Simulation summary

Al2AsSb [P3m1] by DFT-r2SCAN → lowest ω_opt(Γ) (< 0 if imaginary) 61.79 1/cm
Ge2 Sc2 Se5 [P-3m1, No. 164] by rev-vdW-DF2 → density 4.955 g/cm3, average nearest-neighbor distance 2.717 Å, unit-cell parameter a 3.913 Å, c-axis lattice parameter 15.93 Å, average Se-site bond length (first coordination sphere) 2.772 Å
Ag1 Li1 S1 [P4/nmm, No. 129] by DFT-PBEsol → me* 0.17 m_e
L10 iron platinum, at 10 GPa by DFT-PBE → volumetric strain -4.312 %
Zr2TiSiO8 [Cmmm], -3% uniaxial strain along [100] by DFT-PBE (remark: doubtful) → direction-averaged hole mass mh (harmonic mean) 2.034 m_e
As5 Ga1 In6 N2 [R3m, No. 160] by PET-MAD-S 1.6 (machine-learned potential) → volume per atom 23.6 Å³ per atom
Ga2 Nb1 O8 Ta1 [I-4m2, No. 119] by MACE-MPA-0 (machine-learned potential) → lowest ω_opt(Γ) (< 0 if imaginary) 128.0 1/cm
wurtzite ZnS [P63mc] by revPBE+D3(BJ) → volume per atom 19.2 Å³ per atom; vs observed: volume 19.81 Å³/atom (diffraction)
La2 N4 Nb1 Ta1 [P-6m2, No. 187] by DFT-PBE → density 9.367 g/cm3, average nearest-neighbor distance 2.320 Å, unit-cell parameter a 3.248 Å, c-axis lattice parameter 11.79 Å, ⟨dNN⟩ (La site, 6-fold coordination) 2.533 Å
GaAlNAs [P3m1] by PET-OMAD-S (machine-learned potential) → formation energy per atom -0.27 eV/atom
Co6 Ge6 Ti1 [P6/mmm, No. 191], -4.5% biaxial strain in the (0001) plane, other dimensions held by DFT-PBEsol → average nearest-neighbor distance 2.377 Å, minimum first-shell coordination distance d_min of Co 2.339 Å, first-shell Co bond distance (max.) 2.459 Å
Hf1 N4 Nb2 Ta1 [P2/m, No. 10] by PET-OMat-S (machine-learned potential) → lowest ω_opt(Γ) (< 0 if imaginary) -184.2 1/cm
Mo1 S8 V2 W1 [P-6m2, No. 187], -3% biaxial strain in the (0001) plane by PBE+D3(BJ) → volume per atom 16.1 Å³ per atom
Ta5NbN6 [P-6] by SevenNet-0 (machine-learned potential) (remark: without LO-TO splitting) → highest Γ-point phonon frequency 607 1/cm
GeSi3 [P-4m2] by HSE06@PBE → computed VBM–CBM gap 0.89 eV
Fe1 Hf2 Na1 O6 [Amm2, No. 38] by DFT-PBEsol (remark: not the ground state; doubtful) → me* 3.93 m_e